Calculated properties

1. SrP3 in C2/m: r²SCAN (remark: without LO-TO splitting) top zone-centre optical mode 455 cm⁻¹
2. Ir2Rh2Cu in Cm, at 5 GPa: GGA-PBEsol (remark: without LO-TO splitting) top zone-centre optical mode 238 cm⁻¹
3. zinc silicate in #121, pressure: 12 GPa: GGA-PBEsol (remark: without LO-TO splitting) top zone-centre optical mode 954 cm⁻¹
4. VRu2Hg in Fm-3m, at 10 GPa: GGA-PBEsol (remark: without LO-TO splitting) top zone-centre optical mode 223 cm⁻¹
5. Al4Ga2P3As3 in #25: GGA-PBEsol (remark: without LO-TO splitting) top zone-centre optical mode 447 cm⁻¹
6. AlZnPt3Ca in #10: vdW-DF (remark: without LO-TO splitting) top zone-centre optical mode 324 cm⁻¹
7. Pt3NiCa2 in #166: GGA-PBEsol (remark: without LO-TO splitting) top zone-centre optical mode 254 cm⁻¹
8. Li3Ca2 in #164: HSE (remark: without LO-TO splitting) top zone-centre optical mode 383 cm⁻¹
9. CdCN2 in I-42d: PET-OMat-S (machine-learned potential) (remark: without LO-TO splitting) top zone-centre optical mode 2058 cm⁻¹
10. AlGa5P2As4 in #146, uniaxially strained by +3.6% along [1-100], zero transverse strain: GFN1-xTB (tight binding) (remark: without LO-TO splitting) top zone-centre optical mode 347 cm⁻¹
11. MgZn5O6 in P-3m1, at 3 GPa: r²SCAN+D3(BJ)-ATM (remark: without LO-TO splitting) top zone-centre optical mode 634 cm⁻¹
12. Sn2La4Ca2AsN in #139: r²SCAN (remark: without LO-TO splitting) top zone-centre optical mode 362 cm⁻¹
13. Hg3NCl3 in #6: HSE (remark: without LO-TO splitting) top zone-centre optical mode 558 cm⁻¹
14. AgNiCaSi2 in #119: PET-OMat-S (machine-learned potential) (remark: without LO-TO splitting) top zone-centre optical mode 394 cm⁻¹
15. zinc pyroarsenate in #12: r²SCAN (remark: without LO-TO splitting) top zone-centre optical mode 985 cm⁻¹
16. gadolinium scandate in #62: MACE-MPA-0 (machine-learned potential) (remark: without LO-TO splitting) top zone-centre optical mode 629 cm⁻¹ [measured: highest zone-centre phonon = 669 cm⁻¹ (single crystal, polarized Raman scattering at room temperature)]
17. Na2YGaS4 in I-4: PET-OMAD-S (machine-learned potential) (remark: doubtful: it relaxed to a cell whose proportions differ from the given one's by over 8%; without LO-TO splitting) top zone-centre optical mode 339 cm⁻¹
18. InScS2 in #194: GGA-PBEsol (remark: without LO-TO splitting) top zone-centre optical mode 361 cm⁻¹
19. AlPtSi in #129: GGA-PBEsol (remark: without LO-TO splitting) top zone-centre optical mode 342 cm⁻¹
20. BeHgZnS3 in Imm2, -1.5% biaxial strain in the (100) plane: r²SCAN (remark: without LO-TO splitting) top zone-centre optical mode 546 cm⁻¹
21. Fe3WSi2 in #123: SevenNet-0 (machine-learned potential) (remark: doubtful: it relaxed to a cell whose proportions differ from the given one's by over 8%; without LO-TO splitting) top zone-centre optical mode 368 cm⁻¹
22. MoCs2OF5 in #107, -1.2% isotropic strain within the (001) plane: PBEsol0 (remark: without LO-TO splitting) top zone-centre optical mode 997 cm⁻¹
23. MgZnSi2Sb3P in P1, -0.8% uniaxial strain along [001]: r²SCAN (remark: without LO-TO splitting) top zone-centre optical mode 434 cm⁻¹
24. barium antimonate in #123, +1% isotropic strain within the (001) plane: GGA-PBEsol (remark: without LO-TO splitting) top zone-centre optical mode 852 cm⁻¹
25. Rh2NiTi3 in #123: GGA-PBEsol (remark: without LO-TO splitting) top zone-centre optical mode 264 cm⁻¹
26. PdZrMg2 in #123: GGA-PBEsol (remark: without LO-TO splitting) top zone-centre optical mode 275 cm⁻¹
27. Al4Ni3Fe in #123, biaxially strained by +2.4% in the (100) plane, cell otherwise fixed: PET-OMAD-S (machine-learned potential) (remark: without LO-TO splitting) top zone-centre optical mode 357 cm⁻¹
28. stannite-type CZTSe, biaxially strained by +2% in the (110) plane, cell otherwise fixed: r²SCAN (remark: without LO-TO splitting) top zone-centre optical mode 217 cm⁻¹ [measured: unstrained Cu2ZnSnSe4 (I-4): highest zone-centre phonon = 236 cm⁻¹ (powder, Raman)]
29. antiperovskite La3InO in Pm-3m, +0.75% uniaxial strain along [110]: r²SCAN (remark: without LO-TO splitting) top zone-centre optical mode 332 cm⁻¹
30. PbThK2SeS3 in #6: r²SCAN (remark: without LO-TO splitting) top zone-centre optical mode 273 cm⁻¹
31. MnCaF6 in #148, +1% isotropic strain within the (0001) plane: GGA-PBEsol (remark: without LO-TO splitting) top zone-centre optical mode 628 cm⁻¹
32. MgCu2Ga in P4/mmm: HISS (remark: without LO-TO splitting) top zone-centre optical mode 293 cm⁻¹